First-principles data

| Compound | Symmetry | Case | Functional | Remark | Result | experiment |
|---|---|---|---|---|---|---|
| AgTa2 | No. 139 | - | PBEsol | - | lowest Γ-point phonon frequency excluding acoustic modes (imaginary reported as negative) 88.08 cm⁻¹ | - |
| CdI2-type platinum dioxide | - | - | r2SCAN+rVV10 | - | volume per atom 11.4 Å³/atom | - |
| NbSn3S8 | P-3m1 | at 0.5 GPa | LDA | - | volume per atom 21.0 Å³/atom | - |
| Be4Mg2S3Se3 | No. 156 | - | PBEsol | - | formation energy per atom -1.00 eV/atom | - |
| HgBeS2 | No. 122 | - | mTASK | - | average electron effective mass 0.32 m_e | - |
| CdRuSrBaO6 | No. 8 | - | PBEsol | - | volume per atom 13.7 Å³/atom | - |
| Hg2Pt3 | No. 164 | - | HISS | - | computed bandgap energy 0.00 eV | - |
| trirutile zinc tantalate | - | - | PBEsol | - | static relative permittivity 40.1 | ZnTa2O6 (Pbcn): static permittivity 38 (ceramic, microwave frequency) |
| K2RbCsI4 | No. 10 | - | PBEsol | without LO-TO splitting | top zone-centre optical mode 112 cm⁻¹ | - |
| BAl3Sb4 | No. 115 | - | SCAN | - | computed bandgap energy 0.34 eV | - |
| GeBi4Te7 | No. 164 | - | GLLB-SC | - | computed bandgap energy 1.04 eV | band gap 0.17 eV (layered, alternating Bi2Te3 quintuple and GeBi2Te4 septuple layers, PbBi4Te7 type, single crystal, 23 K, ARPES) |
| NbWTa2 | No. 216 | - | LDA | - | density of states within about 0.2 eV of the Fermi energy 0.983 states/eV per atom; Fermi-surface average of vF 6.561 10⁵ m/s | - |
| CsRbZnTe | I-4m2 | - | r²SCAN | doubtful: two programs disagree under PBEsol | volume per atom 42.7 Å³/atom | - |
| Zr3AgZn2 | P4/mmm | -1.6% biaxial strain in the (001) plane | r²SCAN | - | lowest Γ-point phonon frequency excluding acoustic modes (imaginary reported as negative) 76.34 cm⁻¹ | - |
| CaZrIr2 | P4/mmm | - | r2SCAN+rVV10 | doubtful | density of states within about 0.2 eV of the Fermi energy 0.368 states/eV per atom; Fermi-surface average of vF 5.593 10⁵ m/s | - |
| TaRh3 | P63/mmc | - | PBEsol | - | volume per atom 14.2 Å³/atom | TaRh3 (Pm-3m): volume 14.38 Å³/atom (diffraction) |